PdFe₃ (space group P4/mmm) | r2SCAN | volume per atom: 12.8 Å³/atom; vs lab value: PdFe3 (Pm-3m): volume 13.91 Å³/atom (diffraction)
Mn2Pd3Cu (space group Pmmm) | r2SCAN | volume per atom: 14.2 Å³/atom